Calculated properties

NaO3Cl (P21/m) was studied in vdW-DF-C09, where its mean atomic volume equals 13 Å^3/atom. Measurements on NaO3Cl (P21/c) find a volume of 14.67 Å³/atom (diffraction).
Within HSE06@PBE, the (010) surface of monoclinic ZrO2 (P21/c) (7.9 Å film) is found to have an IP of 4.9 eV.
NiAs-type platinum monobismuthide(11-20) (4.4 Å film) was studied in DFT-r2SCAN (remark: doubtful: it includes the strain energy of another functional's geometry), where its surface formation energy equals 0.4 J/m^2.
A neutral Ge-on-Si antisite (next to 1 Ge and 3 Sn) in Si4Ge3Sn (P3m1) (32-atom cell) was studied in DFT-PBEsol, where its mean outward displacement of first-shell atoms from the defect site equals 0.032 Å and its largest displacement magnitude among host-lattice atoms equals 0.041 Å.
In2H2ClF3 (Fmmm) was studied in DFT-PBE, where its ΔEf equals -1.3 eV/atom.
Within DFT-r2SCAN, FeSi-type PtAl(001) (4.9 Å film) is found to have a work function of 4.8 eV.
Within DFT-HSE06, InAl4As3Sb2 (Cm) is found to have a calculated E_gap of 1.2 eV.
Within SCAN, the (11-20) surface of YAuGe (P63mc) (6.7 Å film) is found to have a work function of 4.3 eV.
Within DFT (LDA), ZrTiN2(11-20) (P-6m2) (4.6 Å film) (remark: doubtful: it includes the strain energy of another functional's geometry) is found to have a surface formation energy of 2.9 J/m^2.
Within DFT-PBEsol, Cs2SnBr2I4 (Imm2) (remark: without LO-TO splitting) is found to have a highest Γ-point phonon frequency of 186 cm⁻¹.
K2WBr3Cl3 (Fmm2) was studied in SevenNet-l3i5 (machine-learned potential), where its mean atomic volume equals 31 Å^3/atom.
L21 CrFe2Al(110) (7.9 Å film) was studied in DFT-PBEsol (remark: doubtful), where its magnetization M equals 0.2 Bohr magnetons per atom.
A neutral Ag-on-Sr antisite in SrAg4PSb (R3m) (28-atom cell) was studied in DFT-PBEsol, where its D(E) averaged from about 0.4 eV below to about 0.4 eV above EF equals 0.181 states/eV per atom.
Within DFT-PBEsol, S at the N position (site 1 of 3) in TaNb4N5 (P-6m2) (1 in 20) is found to have an energy of substitution of 2.3 eV.
Within rev-vdW-DF2, Sc2Ge2Se2S3 (P3m1) is found to have a mean atomic volume of 22 Å^3/atom.
W at the Ta position in TaHf5CN5 (P3m1) (1 in 4) was studied in r2SCAN+rVV10 (remark: doubtful: the cells may differ in a second way, such as a distortion that only some of them made, so their differences needn't come from the stated change), where its D(E) averaged from about 0.4 eV below to about 0.4 eV above EF equals 0.229 states/eV per atom.